First-principles data

## TiAl3-type Pd3Ta
DFT-PBE results
volume: 16 Å³ per atom
lab value: volume = 15.01 Å³/atom (diffraction)

## rhombohedral ZnCdSeTe in R3m
DFT (LDA) results
volume: 27 Å³ per atom